Computed values

Crystal & Symmetry & System & Theory & Remark & Result & experiment \\
\hline
InGaTe2 & R-3m & - & GGA-PBEsol & - & volume per atom 27 A^3/atom & - \\
SrZn4Cu & Cmmm & - & PET-OMAD-S (machine-learned potential) & - & Hill shear modulus 35.41 GPa; isotropic Young's modulus in the Voigt–Reuss–Hill (VRH) scheme 90.46 GPa; highest zone-center phonon frequency of the computed cell 221.5 cm⁻¹; mixing energy relative to SrCu5 and SrZn5 in the P6/mmm structure -18.95 meV per atom; polycrystalline Poisson's ratio ν (Hill average) 0.277; polycrystalline longitudinal elastic wave velocity v_l 4.165 km/s & - \\
GaTaTe4 & P2/m, No. 10 & two-dimensional crystal, layer count 2 & DFT-LDA & - & work function φ 5.1 eV & - \\
In2Ga2Te2SeS & Cm, No. 8 & - & rev-vdW-DF2 & - & mixing energy relative to In4Te2SeS and Ga4Te2SeS in the Cm structure 7.886 meV per atom & - \\
orthorhombic perovskite lanthanum scandate & - & (001) slab, 11.3 Å thin film & GGA-PBEsol & - & mean nearest-neighbour (NN) spacing 2.117 Å; distance between the top and bottom atomic planes of the slab 10.12 Å; minimum interatomic distance 1.970 Å & - \\
K2PdBrCl3 & Amm2, No. 38 & - & DFT-LDA & doubtful: it includes the strain energy of another functional's geometry & mixing energy relative to K2PdBr4 and K2PdCl4 in the P4/mmm structure 0.591 meV per atom & - \\
monoclinic sodium hydroxide & P2_1/m, No. 11 & (010) slab, 5.1 Å thin film & HSE06@PBE & - & computed bandgap 4.1 eV & - \\
PtZn & C2/m, No. 12 & - & GGA-PBE & - & density of states within about 0.4 eV of the Fermi energy 0.229 states/eV per atom; Drude ħω_p (rms average over x, y and z) 7.294 eV; ρ × λ (directional average) 10.80 10⁻¹⁶ Ω m² & - \\
SbVO4 & P4/nbm, No. 125 & - & GGA-PBEsol & - & E_f -1.9 eV atom⁻¹ & - \\
anti-CdCl2-type Cs2O & R-3m & (11-20) surface, 10.3 Å film & optB88-vdW & doubtful: it includes the strain energy of another functional's geometry & surface formation energy 0.4 J m⁻² & - \\
GaAlAsSb & P3m1 & (11-20) surface, 8.3 Å film & LAK & - & ionization energy 5.2 eV & - \\
AgHF2 & R-3m & (11-20) surface, 5.5 Å film & HSE06@PBE & - & ionization energy 7.5 eV & - \\
Mg6CdZnO8 & P4/mmm, No. 123 & - & GGA-PBEsol & - & unit-cell parameter a 4.325 Å; cell parameter along the c axis 8.581 Å & - \\
spinel cadmium aluminum selenide & - & As-on-Se substitution (As_{Se}), 3.12% As substitution & GGA-PBEsol & - & unit-cell parameter a 10.82 Å; avg. dopant–NN distance (4 neighbors) 2.535 Å; volume change per atom 0.079 % & - \\
platinum diselenide (PtSe2) & - & two-dimensional crystal & GGA-PBE & - & electron affinity χ 4.3 eV & - \\
Ge3Si3N8 & Pm, No. 6 & neutral Si vacancy defect (Vac_{Si}) (site 3 of 3), supercell of 28 atoms & revPBE+D3(BJ) & doubtful & total spin magnetic moment of the cell 4 Bohr magnetons & - \\
TaNb2Ru9 & P-3m1, No. 164 & (0001) slab, 20.0 Å thin film & PW91 & doubtful: it includes the strain energy of another functional's geometry & surface formation energy 2.3 J m⁻² & - \\
Mg3ZnO4 & R-3m, No. 166 & - & mBJ & - & computed largest energy gap near the Fermi level 5.212 eV; computed E_LUMO − E_HOMO 5.212 eV & - \\
boron arsenide (BAs) & P6_3/mmc, No. 194 & - & DFT-LDA & - & volume per atom 18 A^3/atom & BAs (F-43m): volume 13.63 Å³/atom (diffraction) \\
LuSi2NbO8 & I-4m2, No. 119 & Ge-on-Si substitution (Ge_{Si}) (site 1 of 2), 1 in every 8 substituted & GGA-PBE & - & unit-cell parameter a 6.669 Å; cell parameter along the c axis 6.009 Å; avg. dopant–NN distance (4 neighbors) 1.760 Å; volume change per atom 0.958 % & - \\
titanium monosilicide (TiSi) & Cmmm, No. 65 & - & GGA-PBE & - & density of states within about 0.2 eV of the Fermi energy 0.569 states/eV per atom; average v_F 4.151 10⁵ m/s & - \\
GaBN2 & P3m1 & - & PBE0 & - & computed bandgap 5.5 eV & - \\
Ta3NbO10 & Amm2, No. 38 & neutral Ta vacancy defect (Vac_{Ta}) (site 1 of 3), 28-atom supercell, referenced to the pure elements & PW91 & doubtful: it includes the strain energy of another functional's geometry & formation energy 18.8 eV & - \\
RuPtO4 & Cmmm & (100) surface, 12.9 Å film & GGA-PBE & - & magnetic moment per atom 0.1 μB/atom & - \\
phenacite-type germanium(IV) nitride & - & (0001) slab, 6.2 Å thin film & HSE06@PBE & - & computed bandgap 2.1 eV & - \\
GaAl2P2As & P3m1, No. 156 & (11-20) slab, 7.8 Å thin film & GGA-PBE & - & ionization energy 5.3 eV & - \\
zinc-blende cadmium telluride & - & (110) slab, 4.6 Å thin film & HSE06@PBE & - & electron affinity χ 3.1 eV & CdTe (F-43m): electron affinity 4.5 eV (300 K) \\
HZO (HfZrO4) & I-4m2, No. 119 & (100) slab, 4.0 Å thin film & optB88-vdW & doubtful: it includes the strain energy of another functional's geometry & surface formation energy 1.1 J m⁻² & - \\
Si3GeSn2 & P3m1 & (11-20) surface, 4.2 Å film, hydrogen-capped & HSE & - & ionization energy 5.5 eV & - \\
GeSiN2O & Cc & - & GGA-PBE & - & computed minimum vertical band gap 3.916 eV & - \\
CdZnO2 & R3m, No. 160 & F-on-O substitution (F_{O}) (next to 3 Cd and 1 Zn), 1 in every 14 substituted & r²SCAN & - & ΔE_sub -1.0 eV & - \\
SnZnSe2 & R3m, No. 160 & two-dimensional crystal, layer count 3 & PBE+D3(BJ) & doubtful & electron affinity χ 6.1 eV & - \\